Calculated properties

PBEsol run on tetragonal InGeGaTe3 (I4mm, tetragonal), -1% biaxial strain in the (100) plane finished: average volume per atom = 26.6 Å^3/atom
PBEsol run on tetragonal SnGe4C (I-4m2, tetragonal), -0.75% biaxial strain in the (001) plane finished: average volume per atom = 20.3 Å^3/atom
r²SCAN+SOC run on β-W-type InNb3 finished: average volume per atom = 18.7 Å^3/atom [measured: volume 18.64 Å³/atom (diffraction)]
rigid-ion Morse (force field) run on Sc2SiGeO7 (Cm), -1.5% biaxial strain in the (001) plane finished: average volume per atom = 11.9 Å^3/atom
HSE12s run on rhombohedral PtCrS2 (R-3m, rhombohedral) (remark: doubtful: it relaxed to a cell whose proportions differ from the given one's by over 8%) finished: average volume per atom = 17.8 Å^3/atom
r²SCAN+D3(BJ) run on monoclinic Si2SeS3 (P2_1, monoclinic) finished: average volume per atom = 23.9 Å^3/atom
optB88-vdW run on cubic Nb3ZrC4 (Pm-3m, cubic) finished: average volume per atom = 11.8 Å^3/atom
optPBE-vdW run on tetragonal In3Ru (P4_2/mnm, tetragonal) finished: average volume per atom = 23.4 Å^3/atom